We ran hybrid DFT (HSE06) on cadmium osmate (Cd<sub>2</sub>Os<sub>2</sub>O<sub>7</sub>) [Fd-3m, cubic] and found that its cell volume per atom is 12 Å^3/atom.

When LiBiO2 (Ibam) is measured, the volume is 14.51 Å³/atom (diffraction). We ran DFT (r2SCAN) on the lithium bismuth oxide LiBiO<sub>2</sub> [P4/nmm, tetragonal] and found that its cell volume per atom is 17 Å^3/atom.

We ran r²SCAN+rVV10 on the terbium indium sulfide TbInS<sub>3</sub> [Cmcm, orthorhombic] (nonmagnetic calculation) and found that its cell volume per atom is 21 Å^3/atom.

We ran DFT (r2SCAN) on the zirconium tantalum boride ZrTaB<sub>2</sub> [P2<sub>1</sub>/m, monoclinic] (nonmagnetic calculation) and found that its density ρ is 9.93 g/cc, its atomisation energy per atom is 7.30 eV per atom and its total DOS at the Fermi energy is 0.33 per eV per atom.

When the cesium potassium osmium oxide Cs<sub>2</sub>KOsO<sub>6</sub> [P-42<sub>1</sub>m, tetragonal] is calculated with DFT (r2SCAN), the cell volume per atom is 19 Å^3/atom.

We ran r²SCAN+rVV10 on MnNBr [Pmmn, orthorhombic] and found that its formation energy from the elements is -0.6 eV per atom.

We ran DFT (r2SCAN) on the tungsten manganese aluminum silicide WMn<sub>5</sub>Al<sub>6</sub>Si<sub>6</sub> [P4mm, tetragonal] and found that its density ρ is 5.89 g/cc, its E<sub>compound</sub> − E<sub>competing</sub> phases is 34 meV per atom, its atomisation energy per atom is 4.37 eV per atom and its total DOS at the Fermi energy is 0.10 per eV per atom.

When magnesium cyanamide (MgCN<sub>2</sub>) [R-3m, rhombohedral] is calculated with DFT (r2SCAN), the computed lowest direct bandgap is 5.19 eV.

We ran DFT (r2SCAN) on Cu3ZnO4 [Fm-3m] and found that its formation energy from the elements is -0.7 eV per atom.

We ran DFT (r2SCAN) on spinel ZnCr2S4 [Fd-3m] and found that its modulus of elasticity in shear is 47 GPa and its Young's modulus of elasticity is 121 GPa.

We ran BEEF-vdW on AgCu<sub>2</sub>AsO<sub>4</sub> [C2/c, monoclinic] (compare: mixture) (remark: relaxed again to an a axis 11% longer than its try's) and found that its energy of formation ΔE<sub>f</sub> at the BEEF-vdW level is -0.727 eV per atom, its BEEF-vdW ensemble spread in E<sub>form</sub> is 0.144 eV per atom, its spread in the energy relative to the mixture of competing phases is 49 meV per atom and its proportion of ensemble members predicting it to be more stable than the competing-phase mixture is 62 %.

When a (11-23) slab of vanadium iron beryllium silicide V<sub>2</sub>Fe<sub>4</sub>BeSi [R-3m, rhombohedral] (nonmagnetic calculation) is calculated with DFT (r2SCAN), the specific surface energy is 3.7 J/m^2.

As measured, CoTe (P63/mmc) has a density of 8.77 g/cm³ (B8). We ran DFT (r2SCAN) on CoTe [P63/mmc] and found that its density ρ is 8.30 g/cc, its atomisation energy per atom is 3.54 eV per atom and its total DOS at the Fermi energy is 0.308 per eV per atom.

When KTi2F7 [P2/m] is calculated with r²SCAN+U, the computed lowest direct bandgap is 1.89 eV.

We ran DFT (r2SCAN) on YbCuO2 [P4/mmm] and found that its cell volume per atom is 12 Å^3/atom.

When Co<sub>2</sub>BPSe<sub>6</sub> [P-1, triclinic] is calculated with r²SCAN+rVV10, the density ρ is 5.60 g/cc, the E<sub>compound</sub> − E<sub>competing</sub> phases is 58 meV per atom and the atomisation energy per atom is 3.86 eV per atom.